Computed values

PET-OMat-S (machine-learned potential) predicts that CdMnSeTe in R3m (remark: not the ground state) has an elastic constant C<sub>44</sub> of 10.53 GPa.

PET-MAD-S 1.6 (machine-learned potential) gives the (001) surface of rock-salt ScN in Fm-3m (4.5 Å film) a surface energy per unit area of 1.40 J/m2.

AM05 predicts that the (10-10) surface of NbMo<sub>2</sub> in P-3m1 (t<sub>film</sub> = 5.3 Å) (remark: doubtful: the cells may differ in a second way, such as a distortion that only some of them made, so their differences needn't come from the stated change) has a N(E) within ~0.2 eV of E<sub>F</sub> of 1.117 states/eV per atom.

HSE06 gives a 2D form of Ge<sub>2</sub>SbBiSe<sub>5</sub> in P3m1 (1-layer-thick film) a calculated E<sub>g</sub> (direct) of 1.071 eV.

revPBE+D3(BJ) gives the (11-20) surface of Ca<sub>3</sub>SSe<sub>2</sub> in P-6m2 (t<sub>film</sub> = 4.1 Å) (remark: doubtful: it includes the strain energy of another functional's geometry) a surface energy per unit area of 0.89 J/m2.

LDA gives the (11-20) surface of MgGeN2 in R3m (6.4 Å film) an electron affinity χ of 4.35 eV.

As measured, Ge (Fd-3m) has a vacancy formation energy of 192.9 kJ/mol, or 1.999 eV. Tersoff (force field) predicts that a neutral Ge vacancy in diamond-cubic Ge in Fd-3m (32-atom cell, from the pure elements) has a formation energy E<sub>f</sub> of 3.60 eV.

Experimentally, FeCo (Pm-3m) has a volume of 11.66 Å³/atom (diffraction). PBEsol gives FeCo in Pm-3m an atomic volume of 10.9 A^3/atom.

SevenNet-l3i5 (machine-learned potential) predicts that KO<sub>4</sub>Br in I4<sub>1</sub>/a (remark: without LO-TO splitting) has an ω<sub>max</sub>(Γ) of 856 cm⁻¹.

PBE predicts that a substitutional Cu impurity at the Zn site (site 1 of 2) in MgCdZn<sub>2</sub>O<sub>4</sub> in Pm (doped with 25% copper) has a net spin magnetic moment per cell of 1 μB and a maximum site-projected spin moment of 0.571 μB.

Experimentally, Fe (bcc, Im-3m) has a mean surface energy of 2.1 J/m². PBE gives the (001) surface of Fe in Fm-3m (3.4 Å film) (remark: doubtful: it includes the strain energy of another functional's geometry) a surface energy per unit area of 3.30 J/m2.

r2SCAN+D3(BJ) gives a 2D form of HfSn<sub>2</sub>S<sub>5</sub>Se in Cm (1-layer-thick film) an energy of cleavage of 0.29 J/m2.

revPBE predicts that the (0 1 0) surface of VSi in Amm2 (t<sub>film</sub> = 6.0 Å) (remark: doubtful: it includes the strain energy of another functional's geometry) has a surface energy per unit area of 1.94 J/m2.

HSE06 gives a (11-20)-oriented film of Al<sub>2</sub>CTe (approximately 7 Å thick, indexed in the ordered unit cell, with Se on the outermost Te sites) an E<sub>vac</sub> − E<sub>VBM</sub> of 5.42 eV.

r2SCAN+D3(BJ) gives a sheet of Sb2Te3 a calculated largest spacing between adjacent energy levels near the Fermi level of 0.929 eV and a calculated energy gap between occupied and unoccupied states of 0.929 eV.

PBE gives the (1 1 0) surface of B2 CoGa in Pm-3m (t<sub>film</sub> = 10.2 Å) a mean distance to the closest neighbouring atom of 2.465 angstrom, a film thickness measured between the outermost atomic centers of 8.562 angstrom and a minimum atomic pair distance r<sub>min</sub> of 2.416 angstrom.